DFT results

[MS1] Y2PbSi in Amm2: volume = 25.4 Å³ per atom
[HSE06 hybrid DFT] ZrTiNi2Si2 in R3m, No. 160: volume = 15.0 Å³ per atom
[r2SCAN meta-GGA] Sn2LaTaO6 in R-3, No. 148: volume = 15.4 Å³ per atom
[r2SCAN meta-GGA] WGaBr6 in F-43m: volume = 33.3 Å³ per atom
[HSE06 hybrid DFT] RuCu3Al3 in R3m, No. 160: volume = 13.7 Å³ per atom
[SevenNet-0 (machine-learned potential)] Sr2SiO4 in I4/mmm, No. 139: volume = 12.3 Å³ per atom
[PET-MAD-S 1.6 (machine-learned potential)] Tl3PoF in Pm-3m, No. 221: volume = 30.7 Å³ per atom
[PET-OMat-S (machine-learned potential)] Mn3Co2Ni7 in Pmmm, No. 47, -2.25% [100] uniaxial strain: volume = 11.2 Å³ per atom
[DFT-LDA] 15R-ZnS in R3m, +4.5% biaxial strain in the (0001) plane: volume = 20.1 Å³ per atom [expt.: unstrained ZnS (15-layer polytype, R3m): volume 19.85 Å³/atom (diffraction)]
[r2SCAN meta-GGA] Co4CuAl5 in R-3m, No. 166: volume = 11.6 Å³ per atom
[rMS-RPBEl] SrMnAlIn2 in P4/mmm, No. 123 (remark: not the ground state; doubtful): volume = 24.1 Å³ per atom
[PET-OMat-S+D3(BJ) (machine-learned potential)] ordered InTe0.5Se0.5 in P3m1, No. 156: volume = 32.2 Å³ per atom